tetragonal Ta2CoZn (P4/mmm) by vdW-DF -> DOS near E_F (about ±0.2 eV) 0.758 states/eV per atom, ⟨v_F⟩ 3.272 10⁵ m/s
Mg4GaSn5 (P4/mmm), +3% uniaxial strain along [110] by LDA -> DOS near E_F (about ±0.2 eV) 0.434 states/eV per atom
trigonal TaNbN2 (P3m1) by AM05 -> DOS near E_F (about ±0.2 eV) 0.245 states/eV per atom
Ir4AgCu (Amm2), -1.2% uniaxial strain along [010] by LDA -> DOS near E_F (about ±0.2 eV) 1.229 states/eV per atom
Hg3CdS2Se2 (R-3m) by PBEsol -> DOS near E_F (about ±0.2 eV) 0.432 states/eV per atom
InPbTe2 (P4/mmm) by r2SCAN -> DOS near E_F (about ±0.2 eV) 0.377 states/eV per atom
Sc4AgMg2In (R-3m) by SOGGA -> DOS near E_F (about ±0.2 eV) 0.952 states/eV per atom
Sc5PtAg4 (P4/mmm) by r2SCAN (remark: doubtful) -> DOS near E_F (about ±0.2 eV) 0.739 states/eV per atom
hexagonal CoGa2Al6 (P-62m) by LDA -> DOS near E_F (about ±0.2 eV) 0.301 states/eV per atom
L12 NbRu3, uniaxial [110] strain of +1.2% by WC -> DOS near E_F (about ±0.2 eV) 1.151 states/eV per atom, ⟨v_F⟩ 4.651 10⁵ m/s
orthorhombic Sr2Pd2Al (Fdd2) by rev-vdW-DF2 -> DOS near E_F (about ±0.2 eV) 0.545 states/eV per atom
orthorhombic AgAu2Pb (Cmc2_1), keeping the AgAu2Sn lattice by HISS+SOC (remark: doubtful) -> DOS near E_F (about ±0.2 eV) 0.271 states/eV per atom
LiCo2SbSe4 (I-42m), -1.5% biaxial strain in the (001) plane by PBEsol -> DOS near E_F (about ±0.2 eV) 0.817 states/eV per atom, E_strain 1.167 meV/atom, half-trace of the in-plane stress tensor (compression negative) -0.580 GPa
rhombohedral Sc4SeS2 (R-3m) by mBEEF -> DOS near E_F (about ±0.2 eV) 0.550 states/eV per atom
monoclinic NiPd2Sn4 (Cm) by HSE06 -> DOS near E_F (about ±0.2 eV) 0.296 states/eV per atom
orthorhombic K2Sc2O2TeS (Pmm2), keeping the K2Ga2O2TeS lattice by PBEsol -> DOS near E_F (about ±0.2 eV) 0.236 states/eV per atom
orthorhombic CuNi2AuIn2 (Cmmm) by PBEsol -> DOS near E_F (about ±0.2 eV) 0.525 states/eV per atom
monoclinic CoPtV2Si4 (Pm) by LDA -> DOS near E_F (about ±0.2 eV) 0.531 states/eV per atom, highest spin magnetic moment among all atomic sites 0.000 μ_B
Sr2PdAg (Fm-3m) by r2SCAN -> DOS near E_F (about ±0.2 eV) 0.504 states/eV per atom, ⟨v_F⟩ 6.420 10⁵ m/s, energy relative to the P21/m phase 69.35 meV/atom
tetragonal LaRuOsSi2 (I-4m2) by HSE06 -> DOS near E_F (about ±0.2 eV) 0.312 states/eV per atom, shear modulus (VRH average) 91.09 GPa, Young's modulus E in the Hill approximation 223.4 GPa, C11 294.4 GPa, C12 116.6 GPa, C13 69.35 GPa
CeNi2In (Fm-3m) by optPBE-vdW -> DOS near E_F (about ±0.2 eV) 1.506 states/eV per atom, ⟨v_F⟩ 2.445 10⁵ m/s
tetragonal Nb5CoZn4 (P4/mmm), keeping the Hf5CoZn4 lattice by PBEsol -> DOS near E_F (about ±0.2 eV) 1.091 states/eV per atom, near-E_F spin polarization -5.20 %, C11 49.96 GPa, C12 131.8 GPa, C13 132.6 GPa, C33 52.27 GPa
rhombohedral ZrNb2WC4 (R3m) by r2SCAN -> DOS near E_F (about ±0.2 eV) 0.314 states/eV per atom, shear modulus (VRH average) 208.5 GPa, Young's modulus E in the Hill approximation 510.1 GPa, C11 573.5 GPa, C12 156.9 GPa, C13 188.6 GPa
orthorhombic V2NiRh (Cmcm), uniaxial [100] strain of +3% by SCAN+rVV10 -> DOS near E_F (about ±0.2 eV) 0.998 states/eV per atom
monoclinic Ag5Au2 (C2/m), biaxially strained by +2% in the (100) plane, cell otherwise fixed by SCAN+rVV10 -> DOS near E_F (about ±0.2 eV) 0.269 states/eV per atom
tetragonal LaPbBi2 (P4/mmm) by r2SCAN+rVV10 (remark: doubtful) -> DOS near E_F (about ±0.2 eV) 0.587 states/eV per atom, ⟨v_F⟩ 7.120 10⁵ m/s
tetragonal Fe2ZrSn2 (I4/mmm) by r2SCAN -> DOS near E_F (about ±0.2 eV) 0.426 states/eV per atom, near-E_F spin polarization -26.04 %, highest spin magnetic moment among all atomic sites 2.799 μ_B
Co4N (Pm-3m) by GAM -> DOS near E_F (about ±0.2 eV) 1.317 states/eV per atom, near-E_F spin polarization -87.27 %, highest spin magnetic moment among all atomic sites 2.021 μ_B; vs experiment: Co4N (Pm-3m): ordered moment 1.75 μB (film, for Co, 17 K, polarised neutron reflectivity at 0.5 T)
hexagonal TiCu2Al (P6_3/mmc), (0001) plane strained biaxially by +1.5% by HSE06 -> DOS near E_F (about ±0.2 eV) 0.248 states/eV per atom
monoclinic Ru2CuAl6 (C2/m) by SCAN -> DOS near E_F (about ±0.2 eV) 0.189 states/eV per atom
MgLa2FeO6 (C2/m), at 6 GPa by optPBE-vdW -> DOS near E_F (about ±0.2 eV) 0.503 states/eV per atom, near-E_F spin polarization -100 %, highest spin magnetic moment among all atomic sites 1.629 μ_B
CaAgAs2 (P4/nmm) by HSE06 (remark: doubtful: it relaxed to a cell whose proportions differ from the given one's by over 8%) -> DOS near E_F (about ±0.2 eV) 0.517 states/eV per atom